[DFT (PBEsol)] Sr2AlNbO6 (strontium aluminum niobate) (space group I4/m), [110] axis strained uniaxially by -1.2% (remark: without LO-TO splitting): top zone-centre optical mode = 840 cm⁻¹
[r2SCAN+rVV10] Pd2PtIn3 (space group P-3m1): E_f = -0.6 eV atom⁻¹
[SevenNet-l3i5 (machine-learned potential)] MgTa2O6 (magnesium tantalate) (space group C2/m): lowest q = 0 optical phonon frequency ν_opt (minus sign if imaginary) = -83.34 cm⁻¹
[DFT (PBEsol)] SrGaPO (space group P3m1): c13 = 43.68 GPa, c33 = 107.8 GPa, c44 = 37.71 GPa, Voigt-Reuss-Hill Poisson ratio ν_VRH = 0.272, polycrystalline longitudinal elastic wave velocity vl = 5.371 km/s, shear sound speed (polycrystalline) = 3.007 km/s
[DFT (r2SCAN)] GdTaO4 (space group P2/c), +1% biaxial strain in the (001) plane: total magnetic moment per atom = 1.2 Bohr magnetons per atom; vs experimental value: unstrained GdTaO4 (C2/c): saturation moment per atom = 1.147 μB (powder, saturating magnetisation at 2 K and 9 T)
[r2SCAN+rVV10] V2Ru3Zn (space group P4/mmm): E_f = -0.4 eV atom⁻¹
[r2SCAN+rVV10] Ru3Ir2Ag (space group P3m1): near-Fermi-level density of states (DOS, window half-width ≈ 0.2 eV) = 0.925 states/eV per atom
[MS2] CuAgZnSiSe4 (space group I-4): calculated bandgap = 0.6 eV
[PBEsol+SOC] MgNbRuIr (space group F-43m): calculated bandgap = 0.0 eV
[DFT (r2SCAN)] SiO2 (silica) (space group I-42d): volume = 15 Å³/atom; vs experimental value: SiO2 (P3121): volume = 12.56 Å³/atom (diffraction)
[hybrid DFT (HSE06)] NiSn (space group P2_1/m), using the CuSn cell parameters: near-Fermi-level density of states (DOS, window half-width ≈ 0.2 eV) = 0.503 states/eV per atom, Fermi-surface average of vF = 7.040 10⁵ m/s
[DFT (PBEsol)] Ba3NF3 (space group Pm-3m) (remark: without LO-TO splitting): top zone-centre optical mode = 172 cm⁻¹
[hybrid DFT (HSE06)] HfTi2ZrN4 (space group P3m1): calculated bandgap = 0.0 eV
[hybrid DFT (HSE06)] Sb2Te5 (space group Fdd2): calculated bandgap = 1.0 eV
[DFT (PBEsol)] HfMgB4 (space group P6/mmm), 1 + 1 superlattice: ab-plane ρ × λ = 21.51 10⁻¹⁶ Ω m², bulk resistivity × MFP, c direction = 15.10 10⁻¹⁶ Ω m², Voigt-Reuss-Hill Poisson ratio ν_VRH = 0.194, polycrystalline longitudinal elastic wave velocity vl = 7.381 km/s, shear sound speed (polycrystalline) = 4.549 km/s, Debye temperature from elastic wave velocities = 700.1 K
[DFT (r2SCAN)] Ba2CaTaSe6 (space group C2/m): volumetric mass density = 5.519 g cm⁻³, mean nearest-neighbour distance = 2.730 Å, a = 12.95 Å, lattice constant b = 6.949 Å, lattice constant c = 7.950 Å, angle β between the conventional lattice vectors a and c = 125.4 °
[DFT (PBEsol)] ScInSe3 (space group P2_1/m): CBM effective mass = 0.20 m0
[rev-vdW-DF2] CsCdTlCl6 (space group P312): volume = 35 Å³/atom
[DFT (PBEsol)] CuAgSn (space group P4/nmm): c33 = 139.9 GPa, c44 = 5.76 GPa, orientationally averaged unscreened plasma frequency = 7.570 eV, ωp (basal plane) = 7.874 eV, intraband plasma energy for polarisation parallel to the c axis = 6.921 eV, directionally averaged resistivity–mean free path product = 9.449 10⁻¹⁶ Ω m²
[DFT (PBEsol)] Mg3CdZn4Te8 (space group P3m1): E_f = -0.5 eV atom⁻¹
[MS1] NbZnCu4 (space group F-43m): volume = 13 Å³/atom
[DFT (PBEsol)] BaScNi2Si2 (space group P4mm): bulk modulus = 50 GPa
[evGW0@PBEsol] high-pressure delta-vanadium pentoxide, +1.5% [001]/[010] shear strain: calculated Eg (direct) = 3.332 eV; vs experimental value: unstrained V2O5 (Pmmn): smallest direct gap = 2.3 eV (powder, diffuse reflectance)
[DFT (PBEsol)] KInC2O6 (space group R-3): volume = 13 Å³/atom